Simulation summary

crystal & space group & system & functional & remark & result & experimental value \\
\hline
monoclinic BrH2O2Sc & C2/m, No. 12 & - & r²SCAN & - & cell volume per atom 15.0 Å³/atom & - \\
La2O2Se & Pnma & - & PBE & - & cell volume per atom 20.5 Å³/atom & La2O2Se (P-3m1): volume = 20.44 Å³/atom (diffraction) \\
monoclinic Rb2Se5Tl2 & C2/c, No. 15 & - & r²SCAN+rVV10 & the crystal is unstable & −ΔE_rxn for O2 uptake 3.56 eV per molecule & - \\
cubic Pt3Sb4Th3 & I-43d, No. 220 & - & PET-MAD, harmonic, on a structure that the potential relaxed and DFT didn't & - & MLIP-predicted lowest ω_opt(Γ) (< 0 if imaginary) 63 1/cm; highest Γ-point phonon frequency without LO-TO splitting (machine-learning potential) 171 1/cm; lowest cell-doubling zone-boundary phonon frequency (MLIP, imaginary modes shown as negative) 47 1/cm; most negative phonon frequency (MLIP, 0 if no imaginary modes) 0 1/cm; upper limit of the phonon spectrum predicted by an ML potential 171 1/cm; average vibrational frequency calculated with a machine-learned force field 110 1/cm & - \\
Li3Sr4As3F2 & R3m & - & r²SCAN & - & shear modulus μ 32.4 GPa; elastic modulus 79 GPa & - \\
trigonal BiBrTe & P3m1, No. 156 & - & r²SCAN+D4 & - & ΔE for Br(s) release 1.20 eV per Br atom; mass fraction released as Br in the first step 19.2 % & - \\
orthorhombic ClFeO & Pca21, No. 29 & - & r²SCAN+U & - & ρ 2.78 g/cc; signed distance to the hull of all other phases (positive above) 83 meV atom⁻¹ & ClFeO (Pmmn): density = 3.606 g/cm³ (single crystal, X-ray density) \\
LiNi3Ti2O9 & P1 & - & r²SCAN+U & - & formation enthalpy -1.98 eV atom⁻¹ & - \\
rhombohedral CMnO3 & R32, No. 155 & - & r²SCAN+U & - & cell volume per atom 10.6 Å³/atom & CMnO3 (R-3c): volume = 10.28 Å³/atom (diffraction) \\
triclinic CuO8TmW2 & P-1, No. 2 & - & r²SCAN & - & cell volume per atom 12.6 Å³/atom & CuO8TmW2 (P2/c): volume = 12.11 Å³/atom (diffraction) \\
cubic NiY(211) slab & Pm-3m, No. 221 & spin-unpolarized & r²SCAN & - & surface energy 1.29 J m-2 & - \\
orthorhombic As4BaKRh4 & Cmmm, No. 65 & - & r²SCAN & - & magnetic moment per atom 0.00 μ_B/atom & - \\
zinc-blende GaSb & F-43m & - & r²SCAN+rVV10 & - & ρ 5.59 g/cc; signed distance to the hull of all other phases (positive above) -206 meV atom⁻¹; E_coh 3.12 eV atom⁻¹ & density = 5.61 g/cm³ (cubic), cohesive energy = 134 kcal/mol (ZnS type, atomization enthalpy at 298 K, thermochemical cycle) \\
trigonal Be2N5NbSi2 & P3m1, No. 156 & - & r²SCAN & - & formation enthalpy -1.18 eV atom⁻¹ & - \\
hexagonal AsHgK & P63/mmc, No. 194 & - & r²SCAN+rVV10 & - & ρ 6.02 g/cc; signed distance to the hull of all other phases (positive above) -40 meV atom⁻¹; E_coh 2.03 eV atom⁻¹; total density of states (TDOS) at EF 0.03 per eV per atom & - \\
CaRu4O8 & I4/m & - & r²SCAN & - & cell volume per atom 10.5 Å³/atom & - \\